First-principles data

SCAN run on UB2 (space group P6/mmm) finished: volume = 10.7 Å³/atom [measured: volume 11.28 Å³/atom (diffraction)]
rev-vdW-DF2 run on β-brass (CuZn) finished: formation energy = -0.09 eV/atom [measured: formation enthalpy -23.45 kJ/mol (β′, 298 K)]
HSE06+D3 run on LaRu4Sb12 (space group Im-3) finished: volume = 22.4 Å³/atom
PBE0 run on inverse spinel Fe2TiO4 (space group Imma) finished: lattice constant a = 5.862 Å, lattice constant b = 5.951 Å, lattice constant c = 8.882 Å
DFT-PBEsol run on lillianite (Pb3Bi2S6) finished: formation energy = -0.47 eV/atom
revTPSS run on CsYTe3O8 (space group R-3) finished: formation energy = -1.72 eV/atom
SCAN run on C (space group Fd-3m) finished: elastic constant C33 = 1137 GPa, elastic constant C44 = 598 GPa, elastic constant C66 = 598 GPa [measured: C44 576 GPa (diamond, 300 K)]
SCAN run on zinc blende HgSe (space group F-43m) finished: bulk modulus = 52 GPa [measured: bulk modulus 51.66 GPa (ultrasonic elastic constants)]
DFT-r2SCAN run on L12 ScAl3 (space group Pm-3m) finished: elastic constant C33 = 198 GPa, elastic constant C44 = 81.1 GPa, elastic constant C66 = 81.1 GPa
AM05 run on cubic perovskite TlMnCl3 finished: bulk modulus = 36 GPa
AM05 run on C15 NbCo2 (space group Fd-3m) finished: magnetic moment = 0.00 μB/atom
r2SCAN+U run on NiCr2O4 (space group Fd-3m) finished: isotropic shear modulus = 64.8 GPa, isotropic Young's modulus = 175 GPa, isotropic Poisson's ratio = 0.349